Calculated properties

Sr3Te2Se (Immm) / r2SCAN+rVV10 / rms displacement along one axis at 0 K (Sr) 0.045 Å / rms displacement along one axis at 0 K (Te) 0.040 Å / rms displacement along one axis at 0 K (Se) 0.046 Å
BaZn2Ti2O7 (Imm2) / r2SCAN / highest polar longitudinal frequency 814 cm-1
TaRuAs (F-43m) / HSE06+SOC / undoped Seebeck coefficient (900 K) -234 μV/K
BaAlNbO5 (C2/c), electrons / HSE06+SOC / Seebeck coefficient at 300 K (doping 1e+18 per cm³) -712 μV/K / Seebeck coefficient at 300 K (doping 1e+19 per cm³) -513 μV/K / Seebeck coefficient at 300 K (doping 1e+20 per cm³) -315 μV/K / Seebeck coefficient at 300 K (doping 1e+21 per cm³) -121 μV/K
SmBi2O4I (P4/mmm) / r2SCAN / rms displacement at 298 K (Sm, c) 0.091 Å / rms displacement at 298 K (Sm, perpendicular to c) 0.070 Å / rms displacement at 298 K (Bi, c) 0.080 Å / rms displacement at 298 K (Bi, perpendicular to c) 0.077 Å / rms displacement at 298 K (O, c) 0.097 Å / rms displacement at 298 K (O, perpendicular to c) 0.081 Å
juangodoyite Na2Cu(CO3)2 (P21/c) / r2SCAN / mean phonon frequency (Na) 175 cm-1 / mean phonon frequency (Cu) 216 cm-1 / mean phonon frequency (C) 1001 cm-1 / mean phonon frequency (O) 513 cm-1
magnesium orthogermanate (Mg2GeO4) (Fd-3m) / r2SCAN (remark: without LO-TO splitting) / highest zone-center phonon frequency 771 cm⁻¹ [experimental value: highest zone-centre phonon = 777 cm⁻¹ (powder, Raman)]
Cd3BeTe4 (P-43m) / r2SCAN+SOC / undoped Seebeck coefficient with scattering by density of states (900 K) -822 μV/K